{"formula": "In2SbBi", "sg": "P4mm", "case": "(110) biaxial strain, ε_∥ = +2.4%, ε_⊥ = 0", "xc": "DFT-LDA", "mean in-plane stress σ_∥ (positive = tensile) [GPa]": 1.873}
{"formula": "ScInGa2O6", "sg": "R3", "case": "+4.5% shear strain between [1-100] and [11-20]", "xc": "DFT (PBEsol)", "average nearest-neighbor distance ⟨d_NN⟩ [Å]": 1.964, "shortest In nearest-neighbour distance [Å]": 2.097, "longest In bond length in the first coordination shell [Å]": 2.276}
{"formula": "Bi2O2Se", "sg": "I4/mmm", "case": "-0.75% uniaxial strain along [001]", "xc": "DFT (PBE)", "remark": "without LO-TO splitting", "highest phonon wavenumber at q = 0 (without LO–TO splitting) [cm^-1]": 417}
{"formula": "Hf2Ag", "sg": "Cmcm", "xc": "DFT (PBE)", "heat of formation [eV/atom]": 0.07}
{"formula": "Mg2SnS4", "sg": "Pnma", "case": "+1.2% uniaxial strain along [010]", "xc": "DFT-LDA", "m_h* (harmonic average over directions) [m₀]": 0.895}
{"formula": "GeSi14C", "sg": "P3m1", "case": "under uniaxial strain of +0.8% in the [11-20] direction", "xc": "PET-OMat-S (machine-learned potential)", "atomic volume [Å^3/atom]": 19.4}
{"formula": "ordered W0.5Mo0.5SSe", "sg": "P3m1", "xc": "DFT-LDA", "remark": "doubtful: the gap is so narrow that the bands may be crossed or inverted", "computed band gap E_g [eV]": 0.04, "experimental value": "W0.5Mo0.5SSe (alloy, P63/mmc): optical gap 1.74 eV (nanostructure, UV-Vis absorbance)"}
{"formula": "Pb4As", "sg": "I4/mmm", "xc": "DFT (PBE)", "atomic volume [Å^3/atom]": 29.8}
{"formula": "K2Sr3La2O7", "sg": "Immm", "case": "+1.2% uniaxial strain along [100]", "xc": "DFT (PBEsol)", "longest O bond length in the first coordination shell [Å]": 2.858, "average lateral strain [%]": -0.327}
{"formula": "Ru2P (diruthenium phosphide)", "sg": "Pnma", "case": "(001)-plane biaxial strain: +0.5%", "xc": "DFT (PBEsol)", "atomic volume [Å^3/atom]": 13.0, "experimental value": "unstrained Ru2P (Pnma): volume 13.09 Å³/atom (diffraction)"}
{"formula": "NbGe2Sb", "sg": "R3m", "xc": "DFT (PBEsol)", "atomic volume [Å^3/atom]": 20.1}
{"formula": "BaSr2Sn3O9", "sg": "P4/mmm", "xc": "DFT (PBE)", "length of lattice vector a [Å]": 4.126, "lattice parameter c [Å]": 12.38, "ρ [g/cm^3]": 6.407, "average nearest-neighbor distance ⟨d_NN⟩ [Å]": 2.226}
{"formula": "SiGe5P8", "sg": "Pm", "xc": "PET-OMAD-S (machine-learned potential)", "remark": "without LO-TO splitting", "highest phonon wavenumber at q = 0 (without LO–TO splitting) [cm^-1]": 504}
{"formula": "GeSi2N4", "sg": "Pm", "case": "(001)-plane biaxial strain: -0.8%", "xc": "GFN1-xTB (tight binding)", "m_h* (harmonic average over directions) [m₀]": 2.046, "strain energy per atom [meV per atom]": 1.299, "mean in-plane stress σ_∥ (positive = tensile) [GPa]": -2.223}
{"formula": "CoPtNi2Si4", "sg": "P21/m", "case": "-0.8% biaxial strain in the (001) plane", "xc": "DFT (PBE)", "length of lattice vector a [Å]": 5.200, "b-axis length [Å]": 3.354, "lattice parameter c [Å]": 11.74, "ρ [g/cm^3]": 7.845, "average nearest-neighbor distance ⟨d_NN⟩ [Å]": 2.310, "shortest Co nearest-neighbour distance [Å]": 2.296}
{"formula": "SrRuO3 (monostrontium ruthenate)", "sg": "I4/mcm", "xc": "WC", "magnetization M [μB/atom]": 0.35, "experimental value": "SrRuO3 (orthorhombic perovskite, Pnma): saturation moment per atom 0.32 μB (single crystal, magnetization)"}